Computed values

Q: What does PET-MAD-S 1.6 (machine-learned potential) give for monoclinic B4NP2As in Pm?
A: The ΔE_f is -0.21 eV/atom.

Q: What does MACE-MPA-0 (machine-learned potential) give for cubic Sr2TiGeO6 in Fm-3m?
A: The ΔE_f is -2.86 eV/atom.

Q: What does HSE06 give for Ta2HfC3 in Immm (remark: doubtful: it includes the strain energy of another functional's geometry)?
A: The ΔE_f is -0.88 eV/atom.

Task: estimate the HISS result for tetragonal Fr2MoOCl5 in I4mm.
Answer: elastic-constant Debye temperature T_D 112.2 K

Task: estimate the BEEF-vdW result for cubic HfScTa4 in F-43m.
Answer: V/N 20.5 A^3/atom

Task: estimate the PBEsol result for Si2Al3 in R-3m.
Answer: ρλ along the c-axis 5.179 10⁻¹⁶ Ω m²

Q: What does PBEsol give for tetragonal ordered Mg0.5Zn0.5O in I4_1/amd (at 7.5 GPa)?
A: The lowest zone-centre optic mode frequency (negative when imaginary) is 162.5 cm^-1, the direction-averaged lattice contribution to the thermal conductivity at room temperature is 20.64 W m-1 K-1, the lattice thermal conductivity κ_⊥ (normal to c) at room temperature is 21.19 W m-1 K-1, the lattice thermal conductivity parallel to c (300 K) is 19.53 W m-1 K-1 and the mean κ_lat of the monoisotopic crystal at room temperature is 20.99 W m-1 K-1.

Q: What does r²SCAN give for trigonal BaRhO6I in P312?
A: The theoretical energy band gap is 2.07 eV.

Task: estimate the LDA result for cubic MnRuPdAl in F-43m (remark: not the ground state).
Answer: theoretical energy band gap 0.00 eV

Q: What does HSE06 give for rhombohedral barium titanate in R3m (at 5 GPa)?
A: The theoretical minimum vertical band gap is 3.695 eV.
As measured, BaTiO3 (P4mm) at ambient pressure has a smallest direct gap of 3.05 eV (298 K, optical absorption).

Task: estimate the PBEsol result for orthorhombic MgHgZnS3 in Imm2 (remark: doubtful).
Answer: average electronic part of the relative permittivity 6.349 and orientationally averaged refractive index in the long-wavelength limit 2.520

Task: estimate the r²SCAN result for monoclinic Ga2Te3 (gallium(III) telluride) in Cc.
Answer: elastic-constant Debye temperature T_D 190.8 K
Experiment gives Ga2Te3 (zinc-blende, F-43m) a Debye temperature of 245 K (polycrystal, from elastic constants, sound velocities).

Q: What does MACE-MPA-0 (machine-learned potential) give for rhombohedral BeHg4S4Se in R3m (remark: without LO-TO splitting)?
A: The maximum zone-center phonon frequency (no LO-TO splitting) is 542 cm^-1.

Task: estimate the r²SCAN result for rhombohedral Al2W5 in R-3m.
Answer: lowest zone-centre optic mode frequency (negative when imaginary) 104.2 cm^-1

Q: What does HSE06 give for rhombohedral ZnGeIn4O8 in R3m?
A: The theoretical energy band gap is 0.77 eV.

Task: estimate the r2SCAN-L result for anatase-type TaNO.
Answer: V/N 13.2 A^3/atom
When TaNO (P21/c) is measured, the volume is 10.66 Å³/atom (diffraction).